Simulation summary

Q: What does r²SCAN give for CsCl-type ScCd?
A: The density ρ is 5.98 g/cm³, the energy above the lowest-energy combination of other phases is -66 meV/atom, the E_coh per atom is 2.87 eV atom⁻¹ and the D(E_F) is 0.81 per eV per atom.

Q: What does PBE give for Ca3Cd2 (space group P4/mbm)?
A: The volume per atom is 32.2 Å^3/atom.

Q: What does the Bethe-Salpeter equation (on r2SCAN's bands) give for tetragonal LiNH2?
A: The Bethe-Salpeter binding energy E_b of the first singlet exciton is 1.186 eV, the first bright exciton energy above S_1 is 0.000 meV, the splitting between the lowest singlet and the first non-dark singlet is 0.000 meV, the total oscillator strength per unit volume of the lowest-energy bright exciton is 1.60 per nm³, the oscillator strength f of the lowest-energy bright exciton, maximized over light polarization is 2.4 per nm³ and the exciton singlet–triplet splitting is 294.0 meV.

Task: estimate the r²SCAN result for CsAgP2O6 (space group C2).
Answer: volume per atom 17.9 Å^3/atom

Task: estimate the r²SCAN result for MoPd3Cu2H (space group P4/mmm).
Answer: net spin moment 0.00 Bohr magnetons per atom

Task: estimate the r²SCAN result for NaZn4N3 (space group P-3m1).
Answer: enthalpy of formation -0.06 eV atom⁻¹

Experimentally, TlTe (I4/mcm) has a volume of 32.37 Å³/atom (diffraction).
Task: estimate the r2SCAN+rVV10 result for TlTe (space group Fm-3m).
Answer: volume per atom 31.7 Å^3/atom

Task: estimate the r2SCAN+rVV10 result for YHI (space group R-3m).
Answer: volume per atom 23.2 Å^3/atom